First-principles data

[PBE+D3(BJ)] antimony telluride (Sb₂Te₃) (R3̄m): K0 = 41 GPa; vs measured: bulk modulus 40 GPa (equation of state with B' = 4.0)
[LDA] MnFeGe₂ (P6/mmm), (0001) in-plane biaxial strain of -0.5%: out-of-plane strain normal to (0001) = 0.264 %
[PBE] manganese dioxide (MnO₂) (P4₂nm), +0.5% [110] uniaxial strain: max. atomic spin moment ms = 2.213 μ_B, strain-induced change in total energy = 0.303 meV/atom, uniaxial tensile stress (negative in compression) = 1.962 GPa; vs measured: unstrained MnO2 (rutile, P42/mnm): ordered moment 2.34 μB (for Mn, neutron scattering)
[PBE] ordered InP₀.₈As₀.₂ (I4̄): softest optical mode frequency at q = 0 (negative if unstable) = 67.05 cm-1
[HSE06@PBE] H₄MgZnO₄ (C2/m), -0.75% [010] uniaxial strain: theoretical band gap = 4.99 eV
[MACE-MPA-0 (machine-learned potential)] La₂BiAlO₆ (P6̄m2): V/N = 16.0 Å³ per atom
[r2SCAN] YAlN₂ (R3̄m): softest optical mode frequency at q = 0 (negative if unstable) = 169.9 cm-1
[PBE+D3(BJ)] ReWS2Se2 (P3m1), at 4.5 GPa: near-Fermi-level density of states (DOS, window half-width ≈ 0.2 eV) = 0.424 states/eV per atom